Computed values

Task: estimate the DFT-r2SCAN result for Co$_2$Ni (space group Cmcm, orthorhombic).
Answer: calculated band gap E$_g$ 0.00 eV

Task: estimate the DFT-HSE06 result for Li$_8$O(SO$_4$)$_3$ (space group Fm$\bar{3}$c, cubic).
Answer: calculated band gap E$_g$ 6.22 eV

Q: What does DFT-r2SCAN give for ZnGa$_2$TiO$_6$ (space group I2$_1$2$_1$2$_1$, orthorhombic)?
A: The calculated band gap E$_g$ is 3.29 eV.

Task: estimate the DFT-HSE06 result for Pb2TiVO6 (space group I4mm).
Answer: calculated band gap E$_g$ 3.14 eV

Q: What does DFT-HSE06 give for SrSi$_2$ (strontium disilicide) (space group P6$_3$mc, hexagonal)?
A: The calculated band gap E$_g$ is 0.70 eV.
Experiment gives SrSi2 (P4132) a band gap of 0.04 eV (infrared optical conductivity).

Q: What does r²SCAN+rVV10 give for CuTaF8 (space group P-1)?
A: The calculated band gap E$_g$ is 1.94 eV.

Q: What does GW (G0W0 from HSE06) give for BaPtI$_4$ (space group I4/mcm, tetragonal) (start: HSE06)?
A: The calculated band gap E$_g$ is 2.86 eV.

Task: estimate the r²SCAN+rVV10 result for LaCr$_3$As$_3$ (space group Pnma, orthorhombic).
Answer: calculated band gap E$_g$ 0.00 eV

Q: What does r²SCAN+rVV10 give for Te2S3 (space group Cm)?
A: The calculated band gap E$_g$ is 0.60 eV.

Q: What does DFT-HSE06 give for TaMoO$_4$ (space group Cmmm, orthorhombic)?
A: The calculated band gap E$_g$ is 1.13 eV.

Task: estimate the DFT-HSE06 result for Li$_6$MgI$_8$ (space group Fm$\bar{3}$m, cubic).
Answer: calculated band gap E$_g$ 4.49 eV

Q: What does r²SCAN+U give for Zn$_8$Fe$_2$O$_{11}$ (space group P2, monoclinic)?
A: The calculated band gap E$_g$ is 1.21 eV.

Task: estimate the DFT-r2SCAN result for Ba2Sc2Te5 (space group C2/m).
Answer: calculated band gap E$_g$ 0.91 eV

Q: What does HSE06+D3 give for MgGeO$_2$(OH)$_2$ (space group Pm, monoclinic)?
A: The calculated band gap E$_g$ is 5.64 eV.

Q: What does DFT-HSE06 give for KLaReTcO$_6$ (space group C2/m, monoclinic)?
A: The calculated band gap E$_g$ is 1.79 eV.

Task: estimate the DFT-HSE06 result for LiBiS2 (space group P-3m1).
Answer: calculated band gap E$_g$ 2.08 eV

Q: What does DFT-r2SCAN give for Cu2ScAlO4 (space group P21/m)?
A: The calculated band gap E$_g$ is 1.77 eV.

Q: What does vdW-DF-cx give for GeTeSe (space group P2$_1$/m, monoclinic)?
A: The calculated band gap E$_g$ is 0.00 eV.

Q: What does r²SCANh give for La2Tc3O9 (space group P-3c1)?
A: The calculated band gap E$_g$ is 2.49 eV.

Task: estimate the DFT-HSE06 result for Al(N$_3$)$_3$ (aluminum triazide) (space group R$\bar{3}$m, rhombohedral).
Answer: calculated band gap E$_g$ 4.35 eV

Task: estimate the DFT-r2SCAN result for La$_3$O$_4$ (space group P$\bar{3}$1m, trigonal).
Answer: calculated band gap E$_g$ 0.40 eV

Q: What does DFT-HSE06 give for Sr$_3$PbSe$_4$ (space group I4/mmm, tetragonal)?
A: The calculated band gap E$_g$ is 2.13 eV.

Q: What does r²SCAN+rVV10 give for SiAs$_2$Se$_5$ (space group P$\bar{1}$, triclinic)?
A: The calculated band gap E$_g$ is 1.64 eV.

Task: estimate the DFT-HSE06 result for LaMg$_2$H$_7$ (space group P4$_1$2$_1$2, tetragonal).
Answer: calculated band gap E$_g$ 3.44 eV